| compound | symmetry | theory | result | lab value |
|---|---|---|---|---|
| monoclinic Cu1 Ni4 O5 | C2/m | r2SCAN+rVV10 | calculated direct band gap 0.99 eV | - |
| monoclinic Cu1 Ga1 Mg2 S4 | Pc | DFT-HSE06 | calculated direct band gap 3.07 eV | - |
| EuCl2 | Pnma | DFT-r2SCAN | calculated direct band gap 1.38 eV | - |
| AcTaO4 | I41/a | DFT-HSE06 | calculated direct band gap 6.57 eV | - |
| tetragonal K2 O6 Ti1 W1 | P4mm | DFT-HSE06 | calculated direct band gap 2.95 eV; D_calc 4.62 g/cm^3; E_hull (compound itself excluded from the hull) 56 meV atom⁻¹ | - |
| rhombohedral strontium monoaluminate | R-3 | DFT-HSE06 | calculated direct band gap 5.34 eV | SrAl2O4 (P21): optical gap = 6.5 eV (onset of fundamental absorption in VUV spectra) |
| tetragonal protactinium(V) fluoride | I422 | DFT-HSE06 | calculated direct band gap 4.62 eV | - |
| monoclinic tin(IV) hydride | C2/c | DFT-HSE06 | calculated direct band gap 6.44 eV | - |
| rhombohedral Cl6 Mn1 Na1 W1 | R3 | r2SCAN+U | calculated direct band gap 3.76 eV | - |
| rhombohedral ordered GeTe0.25Se0.75 | R-3m | DFT-HSE06 | calculated direct band gap 0.25 eV | - |
| K3LiCu2As2 | C2/m | DFT-HSE06 | calculated direct band gap 1.86 eV; D_calc 3.18 g/cm^3; E_hull (compound itself excluded from the hull) 15 meV atom⁻¹ | - |
| tetragonal O4 Sb1 Sc1 | I-4 | DFT-HSE06 | calculated direct band gap 5.55 eV; D_calc 2.34 g/cm^3 | - |
| orthorhombic Ag2 Ba1 Pb1 S4 | I222 | DFT-HSE06 | calculated direct band gap 0.77 eV | - |
| monoclinic H2 Mg1 O4 Ti1 | P21/c | DFT-HSE06 | calculated direct band gap 4.12 eV | - |
| orthorhombic Fe1 Ga1 Mn1 O4 | Imma | DFT-r2SCAN | calculated direct band gap 0.48 eV | - |
| tetragonal Br2 Na1 Tl1 | I41/amd | DFT-HSE06 | calculated direct band gap 3.41 eV | - |